Crystal & Space group & System & Method & Remark & Result & experiment \\
\hline
orthorhombic germanium nitride(1 0 1) slab & Fddd & - & r2SCAN meta-GGA & - & surface energy γ 1.4 J m-2 & - \\
monoclinic MoSiO5 & P2_1 & - & r²SCAN+rVV10 & - & density 3.76 g/cc; energy above the convex hull of competing phases 18 meV atom⁻¹; E_coh per atom 6.07 eV/atom & - \\
tetragonal TiRuO4 & P-42_1m & - & a test of r²SCAN+U's magnetic order (no splitting calculated) & not an altermagnet & HSE06 mean altermagnetic band splitting 0.000 eV & - \\
NaScTe2 & R-3m & - & r2SCAN meta-GGA & - & density 4.63 g/cc; energy above the convex hull of competing phases -90 meV atom⁻¹; E_coh per atom 3.83 eV/atom & - \\
hexagonal WBe2C2 & P6_3/mmc & - & r2SCAN meta-GGA & - & bulk modulus B_0 293 GPa & - \\
tetragonal AuInHfO5 & P42_12 & - & r²SCAN+rVV10 & - & density 10.45 g/cc; energy above the convex hull of competing phases 106 meV atom⁻¹; E_coh per atom 5.43 eV/atom & - \\
triclinic Na3Si2NH4F20 & P1 & - & r2SCAN meta-GGA & - & total magnetic moment per atom 0.0 μ_B/atom & - \\
tetragonal ScTi4Co3Pd12 & P4mm & - & r2SCAN meta-GGA & - & bulk modulus B_0 185 GPa & - \\
monoclinic YScFe2CoIr & Cm & compare: mixture & RPBE against the same mixture relaxed again & - & RPBE formation energy with respect to the mixture of competing phases 24 meV atom⁻¹ & - \\
hexagonal Mn2Fe3Ge(20-21) slab & P6_3/mmc & - & r2SCAN meta-GGA & - & surface energy γ 1.8 J m-2 & - \\
triclinic TiGeRuO6 & P-1 & - & r2SCAN meta-GGA & - & mean atomic volume 10 Å³/atom & - \\
tetragonal YW4B & I-4m2 & - & r2SCAN meta-GGA & - & mean atomic volume 16 Å³/atom & - \\
RbPO3 & R3m & - & r2SCAN meta-GGA & - & mean atomic volume 18 Å³/atom & RbPO3 (P21/c): volume = 16.50 Å³/atom (diffraction) \\
tetragonal cobalt(II) oxide & P4_2/mnm & - & r²SCAN+U & - & energy gain ΔE of the spin-spiral (SS) state vs. the lowest collinear state 0.0 meV per magnetic atom; spin-spiral rotation angle per unit length 0 ° per nm; departure from collinearity between the closest mutually rotated neighbouring moments in the spiral 0.00 degrees; share of the cost of twisting the spins removed by exchange frustration 5 % & - \\
monoclinic PtIrBr7 & P2_1/c & no spin & r²SCAN+rVV10 & - & E_f -0.3 eV/atom & - \\
monoclinic Gd2VO5 & P2_1/c & - & r²SCAN+U & - & total magnetic moment per atom 0.0 μ_B/atom & - \\
hexagonal Co2TiIn(10-13) slab & P6_3/mmc & - & r2SCAN meta-GGA & - & workfunction 4.2 eV & - \\
hexagonal InGaSe3 & P6_1 & - & r²SCAN+rVV10 & - & density 5.27 g/cc; E_coh per atom 3.45 eV/atom & - \\
monoclinic BaAuGaO4 & P2/c & - & r2SCAN meta-GGA & - & total magnetic moment per atom 0.0 μ_B/atom & - \\
W2RuSi3 & P21 & - & r2SCAN meta-GGA & - & E_f -0.3 eV/atom & - \\
tetragonal Sc2WN4 & I4/mmm & - & r2SCAN meta-GGA & - & theoretical bandgap 0.0 eV & - \\
NbO2 & I4/mmm & - & r²SCANh & - & total magnetic moment per atom 0.0 μ_B/atom & - \\
triclinic CaSiAs2S6 & P1 & - & r2SCAN meta-GGA & - & density 2.66 g/cc; energy above the convex hull of competing phases 42 meV atom⁻¹; E_coh per atom 3.80 eV/atom & - \\
hexagonal Ti2Mn3Ga & P6_3/mmc & - & r2SCAN meta-GGA & - & density 6.26 g/cc; E_coh per atom 3.88 eV/atom; DOS at the Fermi level 0.808 per eV per atom & - \\